DFT-LDA run on chalcopyrite AlAgTe2, Al-site In, 1 of 10 replaced finished: substitution energy = 0.40 eV
PW91 run on (11-20)-oriented ordered Si0.5Sn0.5 surface in R-3m, rhombohedral, 8.5 Å layer with hydrogen surface passivation finished: ionization energy = 4.46 eV
r2SCAN meta-GGA run on rock-salt PbSe in Fm-3m, (001) surface, 12.5 Å film finished: electron affinity = 3.25 eV; vs lab value: PbSe (Fm-3m): electron affinity = 4.2 eV
DFT (PBEsol) run on (010)-oriented ordered NbAs0.5P0.5 surface in Imm2, orthorhombic, slab thickness = 6.8 Å finished: density of states within about 0.2 eV of the Fermi level = 0.581 states/eV per atom
PBE+D3 run on Mg6SeSTe4 in C2/m, neutral Mg vacancy (site 1 of 2), 36-atom cell finished: calculated widest gap near the Fermi level = 0.596 eV, calculated gap between filled and empty levels = 0.000 eV
HSE06 hybrid DFT run on (11-20)-oriented SnCSi surface in P3m1, trigonal, slab thickness = 3.6 Å finished: calculated band gap = 1.77 eV
DFT (PBEsol) run on Nb3HfC4 in R-3m, rhombohedral, Nb-site Mo (site 2 of 2), 1 of 12 replaced finished: density of states within about 0.4 eV of the Fermi level = 0.316 states/eV per atom
HSE06+D3(BJ)-ATM run on (010)-oriented Ga3InAs3Sb surface in Cm, monoclinic, slab thickness = 10.4 Å finished: ionization energy = 5.20 eV
r2SCAN meta-GGA run on ordered Ta0.5Nb0.5Al3 in Cmmm, orthorhombic finished: density of states within about 0.4 eV of the Fermi level = 0.138 states/eV per atom
DFT (PBEsol) run on (11-20)-oriented Mg3P2 surface in P-3m1, trigonal, slab thickness = 10.3 Å finished: surface energy = 0.96 J/m²
BLYP run on IrSi2, thin film exposing the (111) face, ~10 Å thick, outermost Si replaced by Ge finished: density of states within about 0.2 eV of the Fermi level = 0.522 states/eV per atom
r2SCAN meta-GGA run on CdTeMoO6 in P-421m (remark: doubtful) finished: hole mass (harmonic mean over directions) = 1.812 m_e
DFT (PBE) run on (001)-oriented rock-salt YSb surface in Fm-3m, cubic, slab thickness = 15.5 Å finished: surface energy = 0.53 J/m²
DFT (PBEsol) run on Ni2B in I4/mcm, tetragonal, B-site C, 1 of 8 replaced finished: substitution energy = 2.21 eV
optB88-vdW run on (110)-oriented TeSe surface in P4/mmm, tetragonal, slab thickness = 8.6 Å finished: surface energy = 0.31 J/m²
HSE06@PBE run on Zn3HgMgS5 in Cm, monoclinic finished: calculated widest gap near the Fermi level = 1.997 eV, calculated gap between filled and empty levels = 1.997 eV
DFT-LDA run on SnTiMgO5 in Cmc2_1, orthorhombic (remark: doubtful) finished: hole mass (harmonic mean over directions) = 1.662 m_e
DFT (PBEsol) run on GaAl3N4 in P3m1, B substituting for Ga, 1 in 4 finished: substitution energy = 0.20 eV
r2SCAN meta-GGA run on (100)-oriented MoTiSi2 surface in Pmn2_1, orthorhombic, slab thickness = 3.9 Å finished: surface energy = 2.05 J/m²
r2SCAN+D3(BJ) run on CdI2-type MgI2 in P-3m1, trigonal, 2D sheet, 1-layer finished: calculated band gap = 4.26 eV
GLLB-SC run on ordered Sn0.5Si0.5O2 in Cmmm, orthorhombic, neutral Si-on-Sn antisite, periodic cell with 24 atoms finished: calculated widest gap near the Fermi level = 4.037 eV, calculated gap between filled and empty levels = 4.037 eV
PBE+D3 run on LaRbO2 in R-3m, rhombohedral finished: calculated smallest direct gap = 3.376 eV
HSEsol run on ceria (CeO2), (111) face, slab thickness = 6.3 Å finished: calculated band gap = 3.37 eV; vs lab value: bulk CeO2 (fluorite, Fm-3m): band gap = 3.23 eV (diffuse reflectance)
RPBE run on (010)-oriented TaTiSi4 surface in P2_1/m, monoclinic, slab thickness = 5.3 Å finished: work function = 4.28 eV
DFT-LDA run on (100)-oriented ordered Zr0.5Ti0.5Si surface in Pmn2_1, orthorhombic, slab thickness = 3.7 Å (remark: doubtful: it includes the strain energy of another functional's geometry) finished: surface energy = 2.26 J/m²
revPBE+D3 run on Hg3AsSe4I in P6_3mc, hexagonal finished: calculated smallest direct gap = 1.390 eV
RPBE run on PtSSe, 2D sheet (remark: doubtful) finished: ionization energy = 6.06 eV
DFT (PBEsol) run on MoN in P6_3/mmc, hexagonal, N-site C, 1 of 16 replaced finished: lattice constant a = 2.836 Å, lattice constant c = 11.29 Å, mean distance from the doped site to its 6 nearest neighbours = 2.150 Å, change in volume per atom = 0.228 %
PBE+D3(BJ) run on CrB-type CaSi (remark: doubtful) finished: mean Fermi velocity = 3.530 10⁵ m/s
DFT (PBE) run on (001)-oriented SnZnO3 surface in C2/m, monoclinic, slab thickness = 6.0 Å finished: mean distance to the nearest neighbour = 1.951 Å, distance between the film's outermost nuclei = 4.745 Å, shortest distance between two atoms = 1.899 Å
PET-OMat-S (machine-learned potential) run on (110)-oriented CuAu-type PtNi surface, slab thickness = 5.7 Å finished: surface energy = 2.17 J/m²
DFT (PBE) run on Zn4Cd4Se3Te5 in Pm, monoclinic (remark: doubtful: it includes the strain energy of another functional's geometry) finished: formation energy = -0.51 eV per atom